Cs₂CuAuCl₆ (I4/mmm) was studied in MACE-MPA-0 (machine-learned potential), where its C44 equals 3.98 GPa, its Poisson's ratio from the Hill-averaged bulk and shear moduli equals 0.290, its polycrystalline longitudinal elastic wave velocity v_l equals 2.360 km/s, its v_t (polycrystal) equals 1.282 km/s and its Debye temperature from elastic wave velocities equals 136.3 K.
Mg₂Mn₂SeTe₃ (P-4m2) was studied in r²SCAN+rVV10 (remark: not the ground state), where its average electron effective mass equals 1.67 m₀.
Within GGA-PBEsol, CGe2Si5 (I-42m) (+1.5% shear strain between [110] and [001]) is found to have a min. optical phonon freq. at Γ (imag. as negative) of 136.1 1/cm.
Within PET-OMAD-S (machine-learned potential), BaCuZnIn (R3m) is found to have an incompressibility of 43 GPa.
SrZn₂P₂ (P-3m1) was studied in GGA-PBEsol, where its cell volume per atom equals 20.0 Å^3/atom.
Within r²SCAN, AuGePSe (R3m) is found to have a crystallographic density D_x of 6.913 g/cm3, a mean distance to the closest neighbouring atom of 2.291 Å, an a of 3.886 Å, a cell parameter along the c axis of 20.91 Å and an average nearest-neighbor distance at the 4-coordinate Au site of 2.558 Å.
Within r²SCAN, ScZr₃N₄ (Pm-3m) is found to have a density of states N(E) averaged over approximately E_F ± 0.2 eV of 0.284 states/eV per atom.
Within GGA-PBEsol, Pt2CuIn (I4/mmm) is found to have a min. optical phonon freq. at Γ (imag. as negative) of 98.90 1/cm, a phonon contribution to the basal-plane electrical resistivity at 300 K of 4.445 uOhm cm, a phonon-limited resistivity along the c axis at 300 K of 2.616 uOhm cm, an electron-phonon coupling strength λ of 0.146 and a 300 K electron mean free path of 30.09 nm.
rutile GeO2 (P42/mnm) (+2% biaxial strain in the (110) plane) was studied in HSE, where its calculated energy band gap equals 3.14 eV. Experiment gives unstrained GeO2 (rutile, P42/mnm) a band gap of 4.68 eV (10 K, optical absorption).
Within PET-MAD-S 1.6 (machine-learned potential), Ta₂Al (P-62m) is found to have a min. optical phonon freq. at Γ (imag. as negative) of 61.33 1/cm.
Within WC, gallium mononitride (P4₂/mnm) (at 12 gigapascals) is found to have a calculated energy band gap of 2.17 eV. In experiments on GaN (wurtzite, P63mc) at ambient pressure, the band gap is 3.45 eV (298 K).
Within r²SCAN, CaCu₂SiS₄ (I-42m) (uniaxial strain ∥ [100]: -0.8%) is found to have a cell parameter along the c axis of 9.140 Å, a crystallographic density D_x of 3.428 g/cm3, a mean distance to the closest neighbouring atom of 2.255 Å, a shortest Si–neighbor distance in the first coordination shell of 2.127 Å, a longest Si–neighbour distance in the first coordination sphere of 2.127 Å and a ⟨ε_⊥⟩ of 0.431 %.
Within HSE, Cd₅S₄Te (P3m1) (lattice fixed to that of Hg₅S₄Te) is found to have a calculated energy band gap of 0.62 eV. Experimentally, CdS0.8Te0.2 (alloy) has an optical gap of 2.0 eV (film, direct allowed transition, Tauc plot).
Pb₄ZnCuO₆ (C2/m) was studied in optB86b-vdW, where its density of states N(E) averaged over approximately E_F ± 0.4 eV equals 0.158 states/eV per atom, its spin polarisation near the Fermi level equals -0.74 % and its highest spin moment of any atom equals 0.437 μ_B.
Within GGA-PBEsol, BaMgPt₂O₆ (Amm2) (remark: doubtful) is found to have a m_h* (harmonic average over directions) of 2.010 m₀.
Within HSE, Ca2InGaN2 (P4mm) (at 6 GPa) is found to have a cell volume per atom of 16.0 Å^3/atom.
Within rev-vdW-DF2, As₂SSe₂ (R-3m) is found to have a C13 of 20.62 GPa, a C33 of 39.72 GPa, a C44 of 19.15 GPa and a Poisson's ratio from the Hill-averaged bulk and shear moduli of 0.228.
Within r²SCAN, orthorhombic perovskite barium metatitanate is found to have a min. optical phonon freq. at Γ (imag. as negative) of -74.13 1/cm, a direction-averaged optical dielectric constant of 5.295 and a long-wavelength index of refraction (isotropic average) of 2.301. In the lab, it shows a refractive index of 2.395 (orthorhombic, at 589 nm, least principal value). In the lab, BaTiO3 (P4mm) shows an electronic permittivity of 5.76 (square of refractive index).
CdMg₄O₅ (I-4m2) (+2.25% [001]/[100] shear strain) was studied in r²SCAN, where its static dielectric constant κ equals 6.6.
Within HSE, Sc3Ru2Tl (P4/mmm) is found to have a calculated energy band gap of 0.00 eV.
Within GGA-PBEsol, In7As5Sb2 (I-4m2) is found to have a cell volume per atom of 30.0 Å^3/atom.
Within GGA-PBEsol, Sc₂Tl₂SSe₃ (P3m1) is found to have a formation energy from the elements of -1.29 eV per atom.
Within r²SCAN, Ga2Al2P3Sb (C2) is found to have a crystallographic density D_x of 3.794 g/cm3, a mean distance to the closest neighbouring atom of 2.404 Å, an a of 12.57 Å, a b lattice parameter of 5.637 Å, a cell parameter along the c axis of 5.636 Å and an interaxial angle β in the conventional cell of 116.6 deg.
Within GGA-PBEsol, GeSn₅C₂ (P3m1) is found to have a cell volume per atom of 22.1 Å^3/atom.
NbCd3 (Pm-3m) was studied in SCAN, where its density of states N(E) averaged over approximately E_F ± 0.2 eV equals 0.406 states/eV per atom and its mean magnitude of the group velocity on the Fermi surface equals 4.968 10⁵ m/s.
Cs4Sn4Br5Cl7 (Pm) was studied in PET-OMAD-S+D3(BJ) (machine-learned potential), where its formation energy from the elements equals -1.55 eV per atom.
CdSc2SiN4 (I-42m) (at 10 GPa) was studied in GGA-PBEsol, where its cell volume per atom equals 12.3 Å^3/atom.
Rb₂BaThTe₄ (P2/m) was studied in r²SCAN, where its average distance from the Te site to its first coordination shell equals 3.186 Å.
Within PET-OMat-S (machine-learned potential), Sc₂RuCo (Fm-3m) is found to have a cell volume per atom of 15.9 Å^3/atom.
Ag₂BiSbSe₄ (P2/m) was studied in HSE, where its calculated energy band gap equals 0.37 eV.
ScTi2Fe3 (P4/mmm) was studied in HSE, where its cell volume per atom equals 13.3 Å^3/atom.
Within PET-OMat-S+D3(BJ) (machine-learned potential), Mg₃ZnSe₂Te₂ (R3m) is found to have a formation energy from the elements of -0.89 eV per atom.